Simulation summary

compound & space group & system & functional & remark & result & experiment \\
\hline
LuInO3 & P63cm & (21-30) surface & r2SCAN+rVV10 & - & specific surface energy 1.34 J m⁻² & - \\
monoclinic Ga8 O19 Sr8 & Cm & - & r2SCAN meta-GGA & - & heat of formation -2.51 eV atom⁻¹ & - \\
orthorhombic Ba2 Cu1 Ge1 Si2 & Fmmm & - & r2SCAN meta-GGA & - & shear elastic modulus 42 GPa; Young's modulus E 102 GPa & - \\
LiPr2OsO6 & P21/c & - & r2SCAN meta-GGA & without scattering by spins & κ$_{ph}$,a (300 K, r2SCAN BTE) 3.77 W/m·K; lattice contribution to the thermal conductivity along b at 300 K (Boltzmann transport, r2SCAN meta-GGA) 2.81 W/m·K; c-axis κ$_{lat}$ at 300 K from first-principles Boltzmann transport (r²SCAN) 4.07 W/m·K; r2SCAN-BTE orientationally averaged lattice thermal conductivity at 300 K in the isotopically pure limit 3.70 W/m·K; r2SCAN-BTE phonon thermal conductivity at 300 K, maximised over all directions 4.55 W/m·K & - \\
tetragonal Bi4 Pd3 Sr2 & I4/mmm & - & r2SCAN meta-GGA & - & heat of formation -0.66 eV atom⁻¹ & - \\
BaCaPb & Pnma & - & r2SCAN meta-GGA & - & heat of formation -0.78 eV atom⁻¹ & - \\
TiTa2Mo & Immm & (010) surface & r2SCAN meta-GGA & - & specific surface energy 2.43 J m⁻² & - \\
tetragonal Ag1 Al3 As2 Se2 & P$\bar{4}$m2 & - & r2SCAN meta-GGA & - & r2SCAN-calculated ε$_{inf}$ 7.04 & - \\
alpha2-Au$_{3}$Zn & - & - & r2SCAN meta-GGA & - & rms group velocity of electrons at the Fermi energy 8.99 10⁵ m/s; plasma frequency along the a axis 4.86 eV; ħω_p,b 5.18 eV; plasma frequency ω$_{p}$ along c 5.16 eV & - \\
SrFe2(SeO3)4 & P2/m & - & r2SCAN+U & without scattering by spins & lattice thermal conductivity along the a axis at 300 K from the Boltzmann transport equation with r2SCAN+U 2.69 W/m·K; κ$_{lat}$,b (300 K, BTE, r²SCAN+U) 4.44 W/m·K; phonon thermal conductivity in the c direction at 300 K from the BTE with r2SCAN+U force constants 2.87 W/m·K; maximum directional κ$_{L}$ at 300 K from the r2SCAN+U phonon Boltzmann transport equation 4.44 W/m·K; κ$_{l}$,avg (300 K, isotopically pure, BTE, r²SCAN+U) 3.35 W/m·K & - \\
Ba3Ga3TaSi2O14 & P321 & - & r2SCAN meta-GGA & - & D$_{calc}$ 5.47 g/cm³; energy above the lowest-energy combination of other phases -23 meV per atom; atomisation energy per atom 6.00 eV atom⁻¹ & - \\
monoclinic C2 La2 Se1 & C2/c & - & Boltzmann equation in r2SCAN & - & relative coherence contribution to the lattice thermal conductivity at 300 K (BTE, r2SCAN) 3.03 %; ⟨Γ/ω⟩ (phonon BTE, r2SCAN, 300 K) 2.15 % & - \\
monoclinic Al9 Ca1 Fe3 & C2/m & compare: mixture & DFT (PBEsol) & - & V$_{0}$ (PBEsol) 14.80 Å³ per atom; E$_{f}$ (PBEsol) -0.319 eV atom⁻¹; maximum atomic moment m$_{max}$ at the PBEsol level 1.32 Bohr magnetons & - \\
monoclinic K1 P2 S6 Sb1 & P2$_{1}$ & - & r2SCAN meta-GGA & - & volume per atom 25.7 Å³ per atom & volume = 24.63 Å³/atom (293 K, diffraction) \\
CuMg2InSe4 & I-42m & - & r2SCANh & without LO-TO splitting & maximum zone-center phonon frequency (no LO-TO splitting) 297 cm^-1 & - \\
trigonal K3 O8 V3 & P$\bar{3}$m1 & - & r2SCAN+U & - & lowest optical phonon frequency at Γ 61 cm^-1 & - \\
monoclinic Al2 Cl1 Ga1 Na4 O12 Si3 & Cc & - & r2SCAN meta-GGA & - & Λ at κ$_{cum}$/κ$_{L}$ = 0.5 (r2SCAN phonon BTE, 300 K) 82.8 nm; relative weight of four-phonon processes in the scattering of heat-conducting phonons at 300 K (r2SCAN Boltzmann transport) 15.7 % & - \\
triclinic K4 O21 Te2 U5 & P$\bar{1}$ & - & HSE06 hybrid DFT & - & calculated VBM–CBM gap 3.78 eV & - \\
L10 PdZn & - & - & anisotropic Eliashberg theory in r2SCAN & - & anisotropic Eliashberg T$_{c}$ (r2SCAN, with any spin-orbit correction) 0.0 K & - \\
half-Heusler MgPdSb & - & - & Meep, on r2SCAN & - & extinction ratio of the wire-grid polariser at a wavelength of 365 nm 37.7 dB; TM transmittance of the wire-grid polarizer at 365 nm 62 % & - \\
tetragonal C2 Ca11 N10 & P4$_{2}$/mnm & - & r2SCAN meta-GGA & - & total magnetic moment per atom 0.00 Bohr magnetons per atom & - \\
orthorhombic Ge2 Mg6 Si1 & Immm & - & HSE06 hybrid DFT & - & lattice thermal conductivity along the a axis at 300 K from the Boltzmann transport equation with HSE06 6.76 W/m·K; lattice thermal conductivity along the b axis at 300 K from the Boltzmann transport equation with HSE06 6.42 W/m·K; BTE-predicted c-direction phonon thermal conductivity κ$_{ph}$ at 300 K in HSE06 5.67 W/m·K; κ-weighted median phonon MFP (HSE06, BTE, 300 K) 26.9 nm; directionally averaged lattice thermal conductivity κ$_{L}$ of the isotopically pure crystal at 300 K from the HSE06 phonon BTE 6.55 W/m·K; 4-phonon scattering normalised by total scattering for heat-transporting modes at 300 K (phonon Boltzmann equation, HSE06 hybrid DFT) 5.3 % & - \\
AgRuO4 & I41/a & - & r2SCAN+DMFT at 600 K with no U on the anions & - & 633 nm optical reflectivity within DMFT 35 %; paramagnetic gap from the DMFT optics calculation 0.0 eV & - \\
orthorhombic In1 Mg2 N4 P1(230) surface & Pmn2$_{1}$ & - & r2SCAN meta-GGA & - & specific surface energy 1.60 J m⁻² & - \\
orthorhombic Al2 B2 Fe3(010) surface & Cmmm & - & r2SCAN meta-GGA & - & specific surface energy 1.87 J m⁻² & - \\
ilmenite ZnSnO$_{3}$ & - & temperature: 300 & Boltzmann equation in PBEsol & - & average phonon thermal conductivity at 300 K from Boltzmann transport with the PBEsol functional 6.17 W/m·K; lattice thermal conductivity along the least conductive direction at 300 K (BTE, PBEsol) 5.28 W/m·K; ratio of highest to lowest directional lattice thermal conductivity at 300 K from the Boltzmann transport equation with PBEsol 1.25; average phonon linewidth-to-frequency ratio at 300 K from the Boltzmann transport equation with PBEsol 2.50 %; interband tunnelling share of κ$_{lat}$ at 300 K (Boltzmann equation, PBEsol functional) 5.00 % & - \\
monoclinic Al2 Ge2 O7 & C2/c & - & r2SCAN+rVV10 & - & largest longitudinal-mode acousto-optic figure of merit 0.33 10⁻¹⁵ s³/kg; largest Brillouin scattering figure of merit n⁷p²/ρv 39.9 10⁻⁹ m² s/kg; pressure coefficient of the mean refractive index 1.45 10⁻³ per GPa; max. stress optical coefficient (SOC) 3.42 per TPa & - \\
cubic Ga7 Pt3 & Im$\bar{3}$m & - & r2SCAN meta-GGA & - & K$_{0}$ 129 GPa & - \\
tetragonal Au2 O4 Sr1 & I4$_{1}$/a & - & HSE06 hybrid DFT & - & calculated VBM–CBM gap 3.26 eV & - \\
orthorhombic Ca2 O7 Sr1 Ti2 & Cmc2$_{1}$ & - & HSE06 hybrid DFT & - & calculated min. direct gap 3.76 eV; D$_{calc}$ 4.28 g/cm³; energy above the lowest-energy combination of other phases 26 meV per atom & - \\
monoclinic Ca1 La1 Mn1 Nb1 O6 & Pc & - & HSE06 hybrid DFT & - & calculated min. direct gap 3.30 eV & - \\
Fe(SCN)2 & C2/m & - & r2SCAN meta-GGA & - & largest atomic magnetic moment 3.24 Bohr magnetons; volume magnetization μ$_{0M}$ 0.00 T; energetic preference for ferromagnetism over the lowest-lying alternative ordering -13 meV per magnetic atom & ordered moment = 4.95 μB (for Fe, 10 K, neutron powder diffraction) \\